tetragonal ordered HgSn0.5Ge0.5P2 (space group No. 82)
functional: r2SCAN meta-GGA
V/N: 24 Å3/atom

rhombohedral ordered KBa0.5Sr0.5I3 (space group No. 146), (0001) biaxial strain, ε = -1%
functional: PET-MAD-S 1.6 (machine-learned potential)
V/N: 50 Å3/atom

monoclinic K3Sc3Se2STe3 (space group No. 8)
functional: DFT (PBEsol)
V/N: 28 Å3/atom

WMo4 (space group C2/m)
functional: vdW-DF2
V/N: 17 Å3/atom

GaAl5P5As (space group Cm), +1% biaxial strain in the (001) plane
functional: GFN1-xTB (tight binding)
V/N: 22 Å3/atom

orthorhombic In2Ga3BP6 (space group No. 25)
functional: PET-MAD-S 1.6 (machine-learned potential)
V/N: 20 Å3/atom

monoclinic RhCuTe4 (space group No. 10)
functional: HSE06 hybrid DFT
V/N: 25 Å3/atom

MgGeO3 (space group R32)
functional: r2SCAN meta-GGA
V/N: 10 Å3/atom
measured: MgGeO3 (C2/c): volume 10.88 Å³/atom (293 K, diffraction)